Computed values

Compound, Symmetry, System, Functional, Result, experiment
ZrHf2S2Se4, "C2/m, #12", -, rVV10, V/N 25 Å³/atom, -
CsKRb2Li4Te4, "I4mm, #107", under biaxial strain of +1.5% in the (001) plane, PET-OMat-S (machine-learned potential), V/N 34 Å³/atom, -
V3MoRu2, "P4/mmm, #123", -, GGA-PBEsol, density of states N(E) averaged over approximately EF ± 0.2 eV 0.950 states/eV per atom; Hill-averaged shear modulus GH 108.9 GPa; Hill Young's modulus EH 287.3 GPa; C11 425.8 GPa; C12 191.6 GPa; C13 175.9 GPa, -
KNaTa2O6, "Fm-3m, #225", under biaxial strain of -4.5% in the (001) plane, HSE06+BSE, binding energy of the first direct exciton 0.453 eV; n_BSE(589 nm) 2.279, -
WAu2Ag, "P4/mmm, #123", -, GGA-PBEsol, bulk modulus 188 GPa, -
Ti4NiPd, "P4/mmm, #123", -, HSE03, calculated electronic band gap 0.0 eV, -
HfNbSi, "Ima2, #46", with the lattice vectors of HfWSi, HISS, calculated electronic band gap 0.0 eV, -
L12 zirconium trialuminide, "Pm-3m, #221", -, HSE, V/N 17 Å³/atom, ZrAl3 (I4/mmm): volume = 17.34 Å³/atom (diffraction)
Pd2AgZn, "Fm-3m, #225", pressure: 16 GPa, PET-OMAD-S (machine-learned potential), lowest zone-centre optic mode frequency (negative when imaginary) 180.3 cm⁻¹, -
La2NiGe3, Pmm2, -, HSEsol, V/N 21 Å³/atom, -
Na3SeO4H, "P-43m, #215", -, r2SCAN+D4, static k value 6, -
In2Ga2P3As, "Cmm2, #35", -, GGA-PBEsol, bulk modulus 71 GPa, -